Simulation summary

Calculations on the (010) surface of AgTlTe (space group Pnma) (9.9 Å film) with DFT (r2SCAN) yield a calculated band gap of 1.53 eV. With DFT (PBE), we obtain for the (10-10) facet of rhombohedral MgAl intermetallic (space group R-3m) (3.5 Å film) a calculated band gap of 0.00 eV. When bulk MgAl (phase not stated) is measured, the band gap is 0 eV (metallic, no gap). Calculations on the (110) facet of cubic boron nitride (space group F-43m) (5.1 Å film) with non-SCC DFTB+LJ (tight binding) yield a calculated band gap of 3.97 eV. When bulk BN (zincblende, F-43m) is measured, the band gap is 6.4 eV (300 K, indirect). Calculations on hexagonal La2ScFeO6 (lanthanum scandium iron oxide) (space group P-6m2) with DFT (PBE) (remark: not the ground state) yield a calculated band gap of 0.00 eV. Calculations on a sheet of CdTiBr5Cl with DFT (PBEsol) yield a calculated band gap of 1.47 eV. Calculations on the (100) facet of orthorhombic ordered PdGe0.5Si0.5 (space group Pmn2_1) (7.0 Å film) with DFT (LDA) yield a calculated band gap of 0.00 eV. Calculations on ilmenite-type magnesium metagermanate with DFT (PBEsol) yield a calculated band gap of 3.48 eV. When MgGeO3 (Pbca) is measured, the optical gap is 5.68 eV (polycrystal, 295 K, diffuse reflectance). Calculations on the (111) surface of cubic BaCl2 (space group Fm-3m) (12.8 Å film) with PBE0@PBE yield a calculated band gap of 7.34 eV. Calculations on rhombohedral GaAlO3 (gallium aluminum oxide) (space group R32) with PW91 yield a calculated band gap of 4.39 eV. When GaAlO3 (alloy, R-3c) is measured, the band gap is 6.45 eV (film, XPS energy-loss onset). Calculations on orthorhombic K2FCl (space group Pma2) with HSE06@PBE yield a calculated band gap of 6.54 eV. With DFT (PBEsol), we obtain for alpha-quartz silicon(IV) oxide a calculated band gap of 5.74 eV. In experiments on SiO2 (P3221), the band gap is 9.0 eV (quartz, approximate). With r2SCAN+rVV10, we obtain for AuAgAl (space group R3m) a calculated band gap of 0.00 eV. With hybrid DFT (HSE06), we obtain for BiCuSeO (space group P4/nmm) a calculated band gap of 1.07 eV. Experimentally, it has a band gap of 0.82 eV (powder, infrared diffuse reflectance). Calculations on the (001) facet of MoPt2-type VPt2 (space group Immm) (16.9 Å film) with r2SCAN+rVV10 yield a calculated band gap of 0.00 eV. Calculations on monoclinic SnCSi4 (space group P2/c) with DFT (r2SCAN) yield a calculated band gap of 0.00 eV. With HSE06@PBE, we obtain for a nanosheet of rhombohedral BiSbSe2Te (space group R3m) (3 layers) a calculated band gap of 0.85 eV. Experiment gives bulk BiSbSe2Te (alloy, R-3m) a band gap of 0.16 eV (300 K, onset of infrared transmittance). Calculations on monoclinic Sc5AlN6 (scandium aluminum nitride) (space group C2/m) with DFT (PBE) yield a calculated band gap of 0.17 eV. Calculations on layered lithium cobalt dioxide (space group R-3m) with DFT (LDA) yield a calculated band gap of 0.91 eV. With HSE06+D3(BJ), we obtain for the (11-20) facet of trigonal Cd2ZnS3 (cadmium zinc sulfide) (space group P3m1) (4.1 Å film) a calculated band gap of 3.31 eV. With r2SCAN+rVV10, we obtain for the (100) facet of orthorhombic ruthenium diboride (7.1 Å film) a calculated band gap of 0.00 eV. When bulk RuB2 (orthorhombic layered, puckered boron honeycomb, Pmmn) is measured, the band gap is 0 eV (metallic, no gap). Calculations on the (001) facet of orthorhombic Ti4NbN5 (titanium niobium nitride) (space group Immm) (7.6 Å film) with DFT (PBE) yield a calculated band gap of 0.00 eV. With DFT (r2SCAN), we obtain for cubic calcium dichloride (space group Fm-3m) a calculated band gap of 5.36 eV. When CaCl2 (Pnnm) is measured, the band gap is 10.5 eV (single crystal, XPS and quantum yield). Calculations on Sn2SiGeO8 (space group P1) with hybrid DFT (HSE06) yield a calculated band gap of 4.19 eV. With HSEsol, we obtain for orthorhombic distrontium silicide a calculated band gap of 0.78 eV.